Simulation summary

Crystal, Symmetry, System, Method, Remark, Result, lab value
Ni₃Co, "I4/mmm, #139", -, GGA-PBEsol, -, "near-Fermi-level density of states (DOS, window half-width ≈ 0.2 eV) 1.353 states/eV per atom; degree of spin polarisation around EF -76.96 %; maximum local spin moment 1.690 μB", "Ni3Co (Fm-3m): ordered moment 1.9 μB (for Co, neutron diffraction)"
TlPd₂La₂, "P4/mbm, #127", at 1.5 GPa, GGA-PBEsol, -, average volume per atom 23.6 Å^3/atom, -
Al₆Se₅S, "P3m1, #156", at 2 GPa, HSE06+D3, -, volumetric change -6.834 %, -
ordered Mg₀.₂Zn₀.₈S₀.₂Se₀.₈, "R3m, #160", +1.5% biaxial strain in the (10-10) plane, MACE-MPA-0 (machine-learned potential), -, average volume per atom 24.1 Å^3/atom, -
ordered Si₀.₇₅Sn₀.₂₅, "Fm-3m, #225", -, LAK, -, "near-Fermi-level density of states (DOS, window half-width ≈ 0.2 eV) 0.488 states/eV per atom; avg. Fermi velocity vF 14.07 10⁵ m/s", -
Al₄V, "I4/m, #87", -, PET-OMat-S (machine-learned potential), without LO-TO splitting, highest Γ-point phonon frequency 344 cm^-1, -
Fe₆MgAs₄, "P-6m2, #187", -, PET-OMat-S (machine-learned potential), -, average volume per atom 13.1 Å^3/atom, -
SnGa₂Rh₂, "P-3m1, #164", -, GGA-PBEsol, -, ΔEf -0.47 eV per atom, -
TlGaF₆, "R-3, #148", -, r²SCAN, doubtful, directionally averaged hole effective mass (harmonic mean) 2.788 m0, -
Sn₂NiPd₄Ag, "Amm2, #38", -, GGA-PBEsol, -, density 11.09 g/cm³; average nearest-neighbor distance 2.741 Å; lattice parameter along the a axis 4.553 Å; cell parameter along the b axis 5.674 Å; lattice parameter c 9.618 Å; average distance from the Ag site to its 12 nearest neighbors 2.809 Å, -
La₂Te₂S, "R-3m, #166", -1.5% biaxial strain in the (0001) plane, MACE-MPA-0+D3(BJ) (machine-learned potential), -, "E(ε) − E(0) 1.925 meV/atom; average in-plane normal stress (+ tensile, − compressive) -0.615 GPa", -
Cs8SeSTe2, P2/m, on the lattice of Rb8SeSTe2, GGA-PBEsol, doubtful, directionally averaged hole effective mass (harmonic mean) 1.573 m0, -
ordered Cd₀.₇₅Hg₀.₂₅S, "Amm2, #38", +0.75% biaxial strain in the (010) plane, LDA, -, "directionally averaged hole effective mass (harmonic mean) 0.334 m0; E(ε) − E(0) 0.699 meV/atom; average in-plane normal stress (+ tensile, − compressive) 0.596 GPa", -
Cr₁₀WRe, "P-1, #2", -, r²SCAN, -, lattice parameter along the a axis 4.785 Å; cell parameter along the b axis 5.787 Å; lattice parameter c 6.307 Å; density 10.20 g/cm³; average nearest-neighbor distance 2.466 Å, -
L10 PtFe, -, at 2 GPa, GGA-PBEsol, -, average volume per atom 13.3 Å^3/atom, PtFe (P4/mmm) at ambient pressure: volume 13.70 Å³/atom (diffraction)
coffinite (USiO₄), -, -, PBEsol+SOC, doubtful, "near-Fermi-level density of states (DOS, window half-width ≈ 0.4 eV) 0.795 states/eV per atom", -
ordered In₀.₈Al₀.₂P₀.₈Sb₀.₂, "Imm2, #44", -1.5% biaxial strain in the (001) plane, GGA-PBEsol, -, "median energy of optical transitions 3.826 eV; E(ε) − E(0) 3.267 meV/atom; average in-plane normal stress (+ tensile, − compressive) -1.354 GPa", -
AlFe₃Ti₂, "P4/mmm, #123", -, EAM (force field), -, average volume per atom 14.0 Å^3/atom, -
CuCoRhW, "F-43m, #216", on the lattice of NbRhCoCu, SCAN, -, "near-Fermi-level density of states (DOS, window half-width ≈ 0.2 eV) 0.577 states/eV per atom; avg. Fermi velocity vF 2.592 10⁵ m/s; degree of spin polarisation around EF 70.22 %; maximum local spin moment 1.436 μB", -
Ca₃SO₆, "R-3, #148", -, WC, -, arithmetic mean of the Voigt and Reuss shear moduli 49.87 GPa; modulus of elasticity (Hill average) 133.8 GPa; c11 235.5 GPa; c12 97.74 GPa; c13 87.28 GPa, -
LiNbO3-type ZnGeO₃, "R3c, #161", -2.4% biaxial strain in the (11-20) plane, MS-B86bl, -, average volume per atom 9.5 Å^3/atom, -
Sn₄MgTe₅, "I4/m, #87", -, HSE, -, calculated Eg^dir 0.872 eV, -
TaNi₂LaO₆, "R3, #146", -, GGA-PBEsol, -, incompressibility 143 GPa, -
Ti3Ta2NbGe4, Amm2, -2% biaxial strain in the (001) plane, GGA-PBEsol, -, average volume per atom 15.5 Å^3/atom, -